Within r2SCAN-L, Ga₅Al₃N₆As₂ (P3m1) is found to have a calculated E_g of 0.00 eV.
CaCdBi (I4/mmm) was studied in LDA (VWN), where its DOS within ~0.2 eV of E_F equals 0.271 states/eV per atom.
Cd3ZnS4 (P-4m2) was studied in BLYP, where its calculated smallest valence-to-conduction band gap at the same k-point equals 1.076 eV.
Within LAK, Hf₃VC₄ (Pmmm) is found to have a DOS within ~0.2 eV of E_F of 0.277 states/eV per atom.
Within PBEsol, Nb2W2C3 (Imm2) is found to have a cell volume per atom of 11.7 A^3/atom.
Nb₂Co₃Al (Cmmm) was studied in PBEsol (remark: without LO-TO splitting), where its highest optical phonon frequency at Γ equals 388 1/cm.
Within r2SCAN, AuCu₄In₂Sn (Pmm2) is found to have an average distance between In and its 6 nearest neighbours of 2.680 Å.
MgZnAg2 (Fm-3m) was studied in N12-SX, where its calculated E_g equals 0.00 eV.
Within r2SCAN, MoMnFeAl (P4mm) (+2.4% isotropic strain within the (100) plane) is found to have a cell volume per atom of 12.8 A^3/atom.
Within HISS, V₃Cr (P4/mmm) is found to have a cell volume per atom of 12.4 A^3/atom.
Within HSE06, TlGeP (P3m1) is found to have a lowest zone-center optical phonon frequency (negative if imaginary) of 35.02 1/cm.
Ca₃BiBrCl₂ (P4/mmm) was studied in GAM, where its calculated E_g equals 1.64 eV.
TiNi (P4/nmm) was studied in r2SCAN, where its cell volume per atom equals 13.4 A^3/atom. In the lab, TiNi (P21/m) shows a volume of 13.68 Å³/atom (diffraction).
Zr₃AlC₂ MAX phase was studied in PBEsol, where its ρ(300 K) equals 26.4 uOhm cm.
Ti₄Te₃Se (C2) was studied in r2SCAN, where its cell volume per atom equals 20.2 A^3/atom.
Ba₂SnOS₃ (Immm) was studied in r2SCAN+D3(BJ) (remark: doubtful), where its average high-frequency dielectric constant equals 5.710 and its mean long-wavelength refractive index equals 2.390.
Within PBEsol, Zn₃Hg₃Se₂S₄ (Cm) is found to have a speed of sound (shear waves, polycrystal) of 1.841 km s⁻¹ and a θ_D from elastic constants of 216.1 K.
Within r2SCAN, Sr2La2Ag2SeS5 (Cm) is found to have a lowest zone-center optical phonon frequency (negative if imaginary) of 23.67 1/cm, an average high-frequency dielectric constant of 6.045 and a mean long-wavelength refractive index of 2.459.
Ca₂Pd₃Sn₂ (R3m) was studied in r2SCAN, where its DOS within ~0.2 eV of E_F equals 0.545 states/eV per atom.
Within HISS, D022 NbNi₃ (under uniaxial strain of +1% in the [110] direction) (remark: without LO-TO splitting) is found to have a highest optical phonon frequency at Γ of 267 1/cm.
Al3BP2As2 (Pmm2) was studied in HSE06, where its calculated E_g equals 1.47 eV.
Zr2S2SeTe (P3m1) was studied in optB88-vdW (remark: without LO-TO splitting), where its highest optical phonon frequency at Γ equals 314 1/cm.
Hf₃SiO₈ (P-43m) was studied in r2SCAN, where its D_calc equals 9.194 g/cm^3, its mean nearest-neighbour distance equals 1.896 Å, its lattice parameter along the a axis equals 4.999 Å and its average distance from the Si site to its 4 nearest neighbors equals 1.671 Å.
Within GFN1-xTB (tight binding), Ga5P3As2 (Imm2) is found to have a bulk modulus B of 64 GPa.
Sr₂Zn₄AlInSi₂ (C2) was studied in MACE-MPA-0 (machine-learned potential), where its speed of sound (shear waves, polycrystal) equals 2.604 km s⁻¹ and its θ_D from elastic constants equals 312.1 K.
Within r2SCAN, Zn5SSe2Te2 (I4mm) is found to have a D_calc of 5.942 g/cm^3, a mean nearest-neighbour distance of 2.503 Å, a lattice parameter along the a axis of 3.687 Å, a cell length c of 31.74 Å and an average distance from the Zn site to its 6 nearest neighbors of 2.822 Å.
Within rVV10, In3Ga2Al2P7 (R3m) (remark: doubtful: it includes the strain energy of another functional's geometry) is found to have a formation energy per atom of -0.36 eV per atom.
BeCdZn2S4 (R3m) was studied in revM06, where its calculated smallest valence-to-conduction band gap at the same k-point equals 4.400 eV.
Within r2SCAN+D3(BJ), ScSi₂ (Cmcm) is found to have a DOS within ~0.2 eV of E_F of 0.344 states/eV per atom.
Sr₂Au₃Si (R-3m) was studied in HSE06, where its cell volume per atom equals 22.2 A^3/atom.
VPd₂Pt (P4/mmm) (-2.4% biaxial strain in (100), no Poisson relaxation) was studied in HSE06, where its total magnetic moment per atom equals 0.35 μ_B/atom.
Within MACE-MPA-0 (machine-learned potential), Mg2HgZnTe4 (I-42m) is found to have a cell volume per atom of 34.0 A^3/atom.